r2SCAN meta-GGA gives hexagonal Fe12 Li2 P7 (space group P6̄, hexagonal) a bulk modulus B0 of 130 GPa. DFT (PBEsol) gives tetragonal Al3 Fe4 Si1 (space group P4/mmm, tetragonal) a bulk modulus B0 of 208 GPa. r2SCAN+U predicts that manganochromite (manganese chromite) has a bulk modulus B0 of 187 GPa. Experiment gives MnCr2O4 (Fd-3m) a bulk modulus of 212 GPa (powder, 300 K, synchrotron XRD in helium-loaded diamond-anvil cell). r2SCAN meta-GGA predicts that Heusler Co₂MnSb has a bulk modulus B0 of 182 GPa. r2SCAN+rVV10 gives rhombohedral In3 Te2 (space group R3̄m, rhombohedral) a bulk modulus B0 of 36 GPa. r2SCAN+rVV10 gives cubic ordered Cd₀.₈₇₅Zn₀.₁₂₅Te (space group F4̄3m, cubic) a bulk modulus B0 of 44 GPa. r2SCAN meta-GGA predicts that tetragonal ordered Sn₀.₅Ge₀.₅O₂ (space group I4̄, tetragonal) has a bulk modulus B0 of 20 GPa. r2SCAN meta-GGA predicts that rhombohedral strontium nitride iodide (Sr₂NI) (space group R3̄m, rhombohedral) has a bulk modulus B0 of 46 GPa. r2SCAN meta-GGA gives cubic H4 Ti2 Zr1 (space group Fd3̄m, cubic) a bulk modulus B0 of 138 GPa. r2SCAN meta-GGA gives tetragonal hafnium germanate (HfGeO₄) (space group I4₁/a, tetragonal) a bulk modulus B0 of 238 GPa. In experiments on it, the bulk modulus is 242 GPa. r2SCAN+rVV10 predicts that rhombohedral Ba9 O24 Si6 Y2 (space group R3̄, rhombohedral) has a bulk modulus B0 of 85 GPa. r2SCAN+rVV10 gives tetragonal Al2 Si1 Te1 (space group P4̄m2, tetragonal) a bulk modulus B0 of 60 GPa. r2SCAN+rVV10 gives monoclinic ordered Cs₀.₄Li₀.₆Br (space group C2/m, monoclinic) a bulk modulus B0 of 18 GPa. r2SCAN+D4 predicts that tetragonal O6 P4 S4 (space group I4̄c2, tetragonal) has a bulk modulus B0 of 9 GPa. r2SCAN meta-GGA predicts that tetragonal Hf2 O1 Zr2 (space group P4/mmm, tetragonal) has a bulk modulus B0 of 138 GPa. r2SCAN+rVV10 gives Li2CaSiO4 (space group I-42m) a bulk modulus B0 of 107 GPa.